Calculated properties

[DFT (r2SCAN)] Ga2GeNi3 (P6/mmm, #191): enthalpy of formation = -0.32 eV per atom
[DFT (r2SCAN)] 1:2 ordered perovskite barium calcium niobate: enthalpy of formation = -3.25 eV per atom
[DFT (r2SCAN)] A15 triniobium aluminide: enthalpy of formation = -0.23 eV per atom; vs measured: formation enthalpy = -77 kJ/mol (powder, 298 K, Knudsen effusion vapour pressure)
[r2SCAN+rVV10] ReTe2W (Cm, #8): enthalpy of formation = -0.07 eV per atom
[DFT (r2SCAN)] LuOs2Si2 (I4/mmm, #139): enthalpy of formation = -0.74 eV per atom
[r2SCAN+rVV10] molybdic oxide (C2, #5): enthalpy of formation = -2.08 eV per atom; vs measured: MoO3 (Pnma): formation enthalpy = -770 kJ/mol (298 K)
[r2SCAN+rVV10] Sc3AlO (Pm-3m): enthalpy of formation = -1.59 eV per atom
[r2SCAN+rVV10] BeBr3Rb (Immm, #71): enthalpy of formation = -1.53 eV per atom